| Crystal | Space group | Method | Atomic volume [A^3/atom] | measured |
|---|---|---|---|---|
| niobium vanadium oxide (NbV3O8) | P2/m, monoclinic | HSE06 | 10 | - |
| Ag2S3 | Fdd2 | HSE06 | 26 | - |
| KBaPS4 | Pnma, orthorhombic | r2SCAN | 28 | volume 28.05 Å³/atom (diffraction) |
| Fe2AlB2 MAB phase | - | r2SCAN | 9 | volume 9.28 Å³/atom (diffraction) |
| V3Cr2 | I4/mmm | r2SCAN | 13 | - |
| calcium cobalt manganese oxide (Ca3CoMnO6) | C2/c, monoclinic | r²SCAN+U | 12 | Ca3CoMnO6 (R-3c): volume 11.58 Å³/atom (diffraction) |
| Ca2PH | R-3m, rhombohedral | r2SCAN | 22 | - |
| Ba2Sb2O7 | Imma | r2SCAN | 15 | - |
| Li11Mn12(BO3)12 | P1 | r²SCAN+U | 10 | - |
| Pb5Bi2S8 | Cmcm | r²SCAN+rVV10 | 26 | - |
| InGaSeS2 | R3m, rhombohedral | r²SCAN+rVV10 | 23 | - |
| K2SrCdSb2 | Pmc21 | r2SCAN | 34 | - |
| InGeSe3 | P-31m, trigonal | r²SCAN+rVV10 | 26 | - |
| Pt5Cu4 intermetallic | P-3m1, trigonal | r2SCAN | 14 | - |
| TaFe | R-3m | r2SCAN | 15 | - |
| alpha-GdB3O6 | - | r2SCAN | 10 | volume 9.81 Å³/atom (diffraction) |
| copper iron oxide (CuFeO3) | R-3, rhombohedral | r²SCAN+U | 10 | - |
| chalcopyrite CuAlSe2 | - | r2SCAN | 22 | volume 21.54 Å³/atom (diffraction) |
| YUS2 | R-3m | r2SCAN | 22 | - |
| barium zirconium niobium oxide (Ba3ZrNb2O9) | P-3m1, trigonal | r2SCAN | 14 | - |
| strontium phosphide (SrP) | P-62m, hexagonal | HSE06 | 28 | volume 28.14 Å³/atom (diffraction) |
| ZrFe6Ga6 intermetallic | Immm, orthorhombic | r2SCAN | 14 | - |
| CaHPO4 | P1, triclinic | r2SCAN | 11 | volume 11.05 Å³/atom (diffraction) |
| Cu2ZnSiSe3S | P1, triclinic | r2SCAN | 20 | - |